Hf2CO in R-3m / SevenNet-l3i5 (machine-learned potential) / G$_{VRH}$: 74.39 GPa / E$_{VRH}$: 198.5 GPa / C11: 348.9 GPa / C12: 171.4 GPa / C13: 131.9 GPa / C33: 259.6 GPa
ordered W$_{0.5}$Mo$_{0.5}$GeSi in Cm / PET-OMAD-S (machine-learned potential) / G$_{VRH}$: 146.9 GPa / E$_{VRH}$: 351.4 GPa / isotropic Poisson ratio (VRH): 0.196 / polycrystalline longitudinal elastic wave velocity v$_{l}$: 6.411 km s⁻¹ / S-wave velocity of the polycrystalline material: 3.941 km s⁻¹ / Debye temperature Θ$_{D}$ from the average sound velocity: 536.2 K
YSc2Ga2N5 in R3m / PET-OMat-S (machine-learned potential) / G$_{VRH}$: 62.09 GPa / E$_{VRH}$: 167.2 GPa / C11: 337.6 GPa / C12: 129.3 GPa / C13: 83.04 GPa / C33: 363.9 GPa
B$_{2}$NP in P$\bar{6}$m2 / GFN1-xTB (tight binding) (remark: doubtful: it relaxed to a cell whose proportions differ from the given one's by over 8%) / G$_{VRH}$: 18.23 GPa / E$_{VRH}$: 51.77 GPa / C11: 402.9 GPa / C12: 391.8 GPa / C13: 11.99 GPa / C33: 30.36 GPa
CoPt in Pm$\bar{3}$m / EAM (force field) (remark: doubtful: the cell is unstable against strain in DFT) / G$_{VRH}$: 40.95 GPa / E$_{VRH}$: 116.1 GPa / C11: 245.7 GPa / C12: 226.7 GPa / C44: 95.86 GPa [experiment: CoPt (phase not stated): Young's modulus = 196.13 GPa (tempered after quenching, partly ordered)]
TiMoN$_{2}$ in Pmm2 / PET-MAD-S 1.6 (machine-learned potential) / G$_{VRH}$: 191.2 GPa / E$_{VRH}$: 457.3 GPa / isotropic Poisson ratio (VRH): 0.196 / polycrystalline longitudinal elastic wave velocity v$_{l}$: 8.344 km s⁻¹ / S-wave velocity of the polycrystalline material: 5.131 km s⁻¹ / Debye temperature Θ$_{D}$ from the average sound velocity: 787.1 K
Cu$_{2}$ScAlO$_{4}$ in P$\bar{3}$m1 / SevenNet-l3i5 (machine-learned potential) / G$_{VRH}$: 50.65 GPa / E$_{VRH}$: 136.4 GPa / C11: 199.5 GPa / C12: 83.97 GPa / C13: 98.12 GPa / C33: 465.8 GPa
CoPtCu6 in P-6m2 / MACE-MPA-0 (machine-learned potential) / G$_{VRH}$: 51.18 GPa / E$_{VRH}$: 137.9 GPa / C11: 223.6 GPa / C12: 133.0 GPa / C13: 92.85 GPa / C33: 265.9 GPa
WZ InP / GGA-PBE / G$_{VRH}$: 30.75 GPa / E$_{VRH}$: 78.65 GPa / C11: 103.9 GPa / C12: 42.27 GPa / C13: 30.57 GPa [experiment: InP (F-43m): shear modulus = 34.3 GPa (isotropic average of measured elastic constants), Young's modulus = 89 GPa]
HfCoNiSi$_{2}$ in C2 / PET-OMat-S (machine-learned potential) / G$_{VRH}$: 79.40 GPa / E$_{VRH}$: 207.4 GPa / highest phonon frequency at q = 0 for the cell used in the calculation: 511.3 cm^-1 / energy relative to the I$\bar{4}$m2 ordering: -7.042 meV/atom
PtCo$_{5}$Pd$_{2}$ in P3m1 / EAM (force field) / G$_{VRH}$: 60.86 GPa / E$_{VRH}$: 165.8 GPa / C11: 283.8 GPa / C12: 176.1 GPa / C13: 142.3 GPa / C33: 315.6 GPa
ScGaAlN3 in P3m1 / MACE-MPA-0 (machine-learned potential) / G$_{VRH}$: 113.2 GPa / E$_{VRH}$: 290.9 GPa / C11: 428.3 GPa / C12: 150.0 GPa / C13: 100.7 GPa / C33: 466.8 GPa
ordered Ga$_{0.5}$Al$_{0.5}$As$_{0.5}$Sb$_{0.5}$ in Pmm2 / GGA-PBEsol / G$_{VRH}$: 34.13 GPa / E$_{VRH}$: 86.10 GPa / isotropic Poisson ratio (VRH): 0.261 / empirical Vickers hardness estimate: 5.153 GPa / polycrystalline longitudinal elastic wave velocity v$_{l}$: 4.731 km s⁻¹ / S-wave velocity of the polycrystalline material: 2.689 km s⁻¹
ZB InAs / GGA-PBE / G$_{VRH}$: 25.19 GPa / E$_{VRH}$: 64.42 GPa / total energy per atom referenced to the wurtzite (B4) structure: -9.48 meV/atom [experiment: shear modulus = 29.5 GPa (isotropic average of measured elastic constants), Young's modulus = 74 GPa]
ZrVCN in P4/mmm, at the lattice parameters of ZrNbCN / r²SCAN (remark: doubtful) / G$_{VRH}$: 139.5 GPa / E$_{VRH}$: 330.4 GPa / C11: 408.4 GPa / C12: 62.91 GPa / C13: 62.95 GPa / C33: 376.4 GPa
TiO$_{2}$ in Fd$\bar{3}$m / SevenNet-l3i5 (machine-learned potential) / G$_{VRH}$: 17.55 GPa / E$_{VRH}$: 49.36 GPa [experiment: TiO2 (phase not stated): Young's modulus = 280 GPa (typical, dense ceramic); TiO2 (rutile, P42/mnm): shear modulus = 112.4 GPa (ultrasonic)]